Formula; Space group; Case; Theory; Remark; Result; experiment
monoclinic Y6TaNbO14; C2/m; -; SevenNet-l3i5+D3(BJ) (machine-learned potential); -; formation energy per atom -3.4 eV per atom; -
trigonal Cd2HgS3; P3m1; (0001)-plane biaxial strain: +1%; PET-OMAD-S (machine-learned potential); without LO-TO splitting; highest optical phonon frequency at Γ 285 1/cm; -
rhombohedral Hf2Zr2CN3; R-3m; (0001)-plane biaxial strain: -1.5%; DFT (PBE); -; volume per atom 12 Å³ per atom; -
Hf2Zr2N3; R3m; +0.8% biaxial strain in the (0001) plane; r2SCAN+rVV10; -; DOS within ~0.2 eV of EF 0.629 states/eV per atom; -
tetragonal Eu2ZnGe2O7; P-421m; -; PBE+U; -; total magnetic moment per atom 1.2 μB/atom; -
trigonal Nb3ReS4Se4; P3m1; +2% equibiaxial strain in (0001), other strain components zero; rev-vdW-DF2; -; DOS within ~0.4 eV of EF 0.663 states/eV per atom; -
trigonal YIn2N3; P-3m1; -; DFT (r2SCAN); without LO-TO splitting; highest optical phonon frequency at Γ 580 1/cm; -
orthorhombic NbTi3O8; C222; -; DFT (PBE); doubtful: it includes the strain energy of another functional's geometry; formation energy per atom -2.9 eV per atom; -
L11 PtAg; R-3m; -; MACE-MPA-0 (machine-learned potential); -; volume per atom 16 Å³ per atom; -
Ti2C; Fd-3m; +3% biaxial strain in the (001) plane, other dimensions held; DFT (r2SCAN); -; "DOS within ~0.4 eV of EF 0.507 states/eV per atom; E_strained − E_unstrained 22.23 meV atom⁻¹; mean in-plane normal stress in the tension-positive convention 8.523 GPa"; -
monoclinic zirconium titanate; P21/m; -; DFT (PBEsol); -; "a-axis length 5.273 Å; cell length b 3.376 Å; unit-cell parameter c 7.424 Å; volumetric mass density 5.255 g/cm^3; mean distance to the closest neighbouring atom 1.975 Å; conventional unit cell angle β 103.8 °"; ZrTiO4 (orthorhombic, Pbcn): density 5.06 g/cm³
YGa2; P6/mmm; -; DFT (PBE); -; volume per atom 21 Å³ per atom; volume 21.10 Å³/atom (diffraction)
hexagonal Li5Ni9P7; P-6; -; DFT (PBE); -; largest on-site spin moment 0.000 μB; -
rhombohedral MgZnO2; R-3m; (0001)-plane biaxial strain: -1%; MACE-MPA-0 (machine-learned potential); without LO-TO splitting; highest optical phonon frequency at Γ 521 1/cm; -
In2GaAlSb4; Cm; -; PET-OMat-S (machine-learned potential); -; formation energy per atom -0.1 eV per atom; -
AgO2; Fd-3m; -; DFT (PBE); -; "volumetric mass density 4.910 g/cm^3; mean distance to the closest neighbouring atom 2.106 Å; a-axis length 9.113 Å; mean Ag-site bond distance (CN = 6) 2.106 Å"; -
hexagonal CaHgSnSe3; P-6; in the unit cell of CaHgGeSe3; DFT (LDA); doubtful: the gap is so narrow that the bands may be inverted; hole effective mass mh* harmonically averaged over directions 0.650 m_e; -
Ga3AlP3Sb; Pmm2; -; PET-MAD-S 1.6 (machine-learned potential); without LO-TO splitting; highest optical phonon frequency at Γ 431 1/cm; -
HfTiNbN3; P-3m1; P-3m1 order with 33% unlike pairs; PET-OMat-S (machine-learned potential); -; volume per atom 11 Å³ per atom; -
monoclinic CoPdSi2; P21; [010] axis strained by +3%, remaining dimensions unchanged; DFT (PBEsol); -; "DOS within ~0.2 eV of EF 0.437 states/eV per atom; E_strained − E_unstrained 8.642 meV atom⁻¹; uniaxial stress (tension positive) 7.232 GPa"; -
monoclinic PdAu3Sn2; C2/m; (001)-plane biaxial strain: +1.5%; WC; -; calculated E_gap 0.0 eV; -
SrWO3; Pm-3m; on the lattice of BaWO3; DFT (LDA); -; DOS within ~0.2 eV of EF 0.353 states/eV per atom; -
orthorhombic CoZn2Te3; Imm2; -; MACE-MPA-0 (machine-learned potential); without LO-TO splitting; highest optical phonon frequency at Γ 200 1/cm; -
hexagonal RuIr; P-6m2; (0001)-plane biaxial strain: -3.6%; DFT (PBE); -; volume per atom 13 Å³ per atom; -
high quartz (silica); -; (10-10)-plane biaxial strain: -1.5%; PW91; -; calculated minimum direct energy gap 6.075 eV; unstrained SiO2 (P42/mnm): optical gap 8.75 eV (single crystal, 290 K, optical absorption threshold)
CuPt-ordered InAlP2; -; -; PW91; -; calculated minimum direct energy gap 1.610 eV; In0.5Al0.5P (zincblende random alloy, F-43m): smallest direct gap 2.6 eV (film, low-temperature optical absorption)
quaternary Heusler RuFeCoSi; -; -; DFT (PBE); -; "⟨vF⟩ 3.589 10⁵ m/s; largest on-site spin moment 2.953 μB"; -
defect chalcopyrite cadmium gallium telluride; I-4; -; DFT (PBEsol); -; calculated E_gap 1.1 eV; -
orthorhombic W3MoSe6Te2; Pmm2; [001] axis strained by +2%, remaining dimensions unchanged; HSE06@PBE; -; calculated E_gap 1.2 eV; -
rhombohedral CaZrP2; R-3m; -; DFT (PBEsol); -; "DOS within ~0.2 eV of EF 0.160 states/eV per atom; ⟨vF⟩ 5.780 10⁵ m/s"; -
hexagonal ScTaCO; P-6m2; -; DFT (PBEsol); -; DOS within ~0.2 eV of EF 0.154 states/eV per atom; -
AlB2-type tantalum diboride; P6/mmm; +1.5% equibiaxial strain in (0001), other strain components zero; DFT (LDA); without LO-TO splitting; highest optical phonon frequency at Γ 780 1/cm; -